How well do first-principles methods describe C4H7LiO2 (P21/c)?

Volume. Experiment gives 9.15 Å³/atom (100 K, diffraction) and 9.52 Å³/atom (298 K, diffraction). Calculations give 8.68 Å³/atom with r2SCAN+rVV10.